DFT results

tetragonal Co2 In1 N1 Ti1 in P4/mmm | DFT-PBEsol | magnetic moment per atom: 0.42 μB per atom
CoAl in Pmmn | DFT-PBE | magnetic moment per atom: 0.06 μB per atom
CoFe, (010) film, about 12 Å thick ({110} on the underlying cubic axes), with Mn for the outermost Fe | DFT-PBEsol | magnetic moment per atom: 2.24 μB per atom
rhombohedral ordered TiCl$_{1.5}$Br$_{1.5}$ in R3, 2D sheet, 2 layers | r2SCAN+rVV10 | magnetic moment per atom: 0.25 μB per atom
cubic manganese monotelluride (MnTe) in Fm$\bar{3}$m, (110) surface, 5.9 Å film | DFT-PBEsol (remark: not the ground state) | magnetic moment per atom: 2.15 μB per atom
tetragonal Ag1 Co1 in P4/nmm | DFT-PBE | magnetic moment per atom: 0.82 μB per atom
(111)-oriented L12 Pd$_{3}$Fe surface, 11.0 Å film | DFT (LDA) | magnetic moment per atom: 1.05 μB per atom
monoclinic S4 Sn1 V1 in P2/m, 2D sheet, 1 layer | DFT (LDA) | magnetic moment per atom: 0.10 μB per atom
(0001)-oriented hcp cobalt metal surface in P6$_{3}$/mmc, 10.1 Å film | DFT-PBE | magnetic moment per atom: 1.62 μB per atom
Ni in Fm-3m | DFT (LDA) | magnetic moment per atom: 0.64 μB per atom [experiment: saturation moment per atom = 0.6 μB (bulk value)]
(001)-oriented orthorhombic Ni3 Pd2 surface in Immm, 13.5 Å film | DFT-PBEsol | magnetic moment per atom: 0.57 μB per atom
(0001)-oriented hexagonal Co3 Ru1 surface in P6$_{3}$/mmc, 6.0 Å film | DFT-PBEsol (remark: doubtful) | magnetic moment per atom: 0.98 μB per atom
(100)-oriented tetragonal Ba1 Ge1 Mn1 surface in P4/nmm, 7.9 Å film | DFT (LDA) (remark: doubtful: this method may have relaxed the cell to another structure than the given one) | magnetic moment per atom: 0.56 μB per atom
(11$\bar{2}$0)-oriented hexagonal Co1 Mn1 Sn1 surface in P6$_{3}$/mmc, 4.3 Å film | DFT-PBEsol | magnetic moment per atom: 1.45 μB per atom
metallic silver (Ag), (001) slab, about 10 Å thick, with Ir for the outermost Ag | DFT-PBE | magnetic moment per atom: 0.53 μB per atom
1T-chromium ditelluride | DFT-PBEsol | magnetic moment per atom: 0.80 μB per atom [experiment: saturation moment per atom = 0.7 μB (magnetisation)]
rhombohedral Bi2 Fe1 Mn1 O6 in R3 | DFT-r2SCAN | magnetic moment per atom: 0.75 μB per atom
(100)-oriented monoclinic Co1 Fe2 Mn2 surface in C2/m, 11.5 Å film | DFT-r2SCAN | magnetic moment per atom: 2.40 μB per atom
Mn2PdNi, (110) film, about 8 Å thick (on the ordered crystal's own axes), with V for the outermost Mn | DFT-PBE | magnetic moment per atom: 1.56 μB per atom
monoclinic ordered TiCl$_{1.5}$I$_{1.5}$ in Pm | DFT-r2SCAN | magnetic moment per atom: 0.00 μB per atom
orthorhombic Nb1 O4 V1 in Cmmm | DFT-r2SCAN | magnetic moment per atom: 0.33 μB per atom
hexagonal manganese diboride (MnB$_{2}$) in P6/mmm | revPBE (remark: not the ground state) | magnetic moment per atom: 0.65 μB per atom [experiment: saturation moment per atom = 0.0833 μB (AlB2 type, bulk magnetic measurements)]
CoCl2 in P-3m1, sheet, 2 layers | TPSS | magnetic moment per atom: 1.00 μB per atom
MnSe in Fm-3m | DFT-r2SCAN | magnetic moment per atom: 2.31 μB per atom